Crystal & Space group & Case & Method & Remark & Result & observed \\
\hline
PdMnTe2Se2 & P2/m, no. 10 & - & DFT-r2SCAN & - & density of states within about 0.2 eV of the Fermi level 0.479 states/eV per atom; spin polarisation near the Fermi level 9.76 %; largest spin moment on one atom 3.318 μB & - \\
CoCu & P3m1 & +1.5% biaxial strain in the (0001) plane & DFT-r2SCAN & - & density of states within about 0.2 eV of the Fermi level 0.556 states/eV per atom; spin polarisation near the Fermi level -50.86 %; largest spin moment on one atom 1.939 μB & - \\
ScAuSi & P-6m2, no. 187 & under biaxial strain of -0.5% in the (0001) plane & WC & doubtful: the average over energy may be far from the value at the Fermi level itself, and can even change the other way & density of states within about 0.2 eV of the Fermi level 0.382 states/eV per atom & - \\
Mn3AlC & Pm-3m, no. 221 & - & RPBE & - & density of states within about 0.2 eV of the Fermi level 0.741 states/eV per atom; spin polarisation near the Fermi level -41.93 %; largest spin moment on one atom 1.353 μB & ordered moment = 1.25 μB (perovskite type, for Mn) \\
SnMoS2Se2 & P3m1 & - & rVV10 & - & density of states within about 0.2 eV of the Fermi level 0.284 states/eV per atom & - \\
nickel & - & - & DFT (LDA) & - & density of states within about 0.2 eV of the Fermi level 1.713 states/eV per atom; mean Fermi velocity 2.775 10⁵ m/s; spin polarisation near the Fermi level -79.77 %; largest spin moment on one atom 0.635 μB & ordered moment = 0.62 μB (for Ni, neutron scattering) \\
Fe7Ni & C2/m & - & WC & - & density of states within about 0.2 eV of the Fermi level 1.083 states/eV per atom; spin polarisation near the Fermi level 11.01 %; largest spin moment on one atom 2.115 μB & - \\
CaPd2As2 & I4/mmm, no. 139 & - & DFT-r2SCAN & - & density of states within about 0.2 eV of the Fermi level 0.369 states/eV per atom & - \\
Re2CoB2 & P4/mbm & - & DFT (LDA) & - & density of states within about 0.2 eV of the Fermi level 0.639 states/eV per atom & - \\
Pb2CGe & R3m, no. 160 & - & DFT-r2SCAN & - & density of states within about 0.2 eV of the Fermi level 0.233 states/eV per atom; mean Fermi velocity 5.837 10⁵ m/s & - \\
Co2PdSi6 & Immm, no. 71 & - & DFT-PBE & - & density of states within about 0.2 eV of the Fermi level 0.295 states/eV per atom & - \\
L12 scandium trialuminide & - & - & DFT-PBE & - & density of states within about 0.2 eV of the Fermi level 0.326 states/eV per atom; shear modulus (Hill average) 68.82 GPa; Young's modulus (Hill average) 163.1 GPa; elastic constant C11 175.5 GPa; elastic constant C12 41.69 GPa; elastic constant C44 70.13 GPa & shear modulus = 68 GPa, Young's modulus = 166 GPa (L1_2, 298 K) \\